We ran BLYP on bismuth oxyiodate [Pca21, no. 29] and found that its a-axis length is 5.887 Å, its cell length b is 11.543 Å and its lattice constant c is 5.961 Å. In the lab, it shows a = 5.658, b = 11.039, c = 5.748 Å (296 K, diffraction, on the paper's own axes).
We ran DFT-LDA on CrB-type HfPt and found that its E_f is -1.13 eV/atom. Experimentally, it has a formation enthalpy of -226 kJ/mol (experimental value quoted from Gachon et al.).
We ran HSE on potassium sulfide [Fm-3m, no. 225] and found that its calculated E_g^dir is 3.48 eV.
When pyrochlore Sn2Ta2O7 is calculated with BEEF-vdW, the E_f is -2.24 eV/atom.
We ran BEEF-vdW on Ga4SnS7 [Pc] and found that its atomic volume is 24.7 Å^3/atom. In the lab, Ga4SnS7 (Pc) shows a volume of 22.91 Å³/atom (293 K, diffraction).
When perovskite YTiO3 is calculated with LAK, the Ti spin moment is 0.67 μB. As measured, it has an ordered moment of 0.77 μB (powder, for Ti, low temperature, neutron diffraction).
We ran r²SCANh on zircon-type yttrium orthovanadate (remark: the highest of several in any direction) and found that its wavenumber of the LO mode at the zone centre is 988 cm⁻¹.
When Pb4FeSb6S14 [P21/c] is calculated with r²SCAN+D3 (remark: D3 may have made this false; in its own antiferromagnetic order), the magnetic moment per atom is 0.00 μ_B/atom.
We ran r²SCAN0 on rock-salt EuTe [Fm-3m] and found that its a-axis length is 6.638 Å. As measured, it has a = 6.57 Å (rock-salt).
We ran HSEsol on rock-salt europium sulfide and found that its atomic volume is 25.6 Å^3/atom. In experiments on it, the volume is 26.58 Å³/atom (diffraction).
We ran r²SCAN on yttrium gallium garnet [Ia-3d, no. 230] and found that its high-frequency dielectric constant ε_∞ is 3.84. Experiment gives Y3Ga5O12 (Ia-3d) an electronic permittivity of 3.72 (garnet).
We ran r²SCANh on Li2WO4 [R-3] and found that its a-axis length is 14.306 Å and its lattice constant c is 9.533 Å. As measured, it has a = 14.376, c = 9.616 Å (powder X-ray diffraction).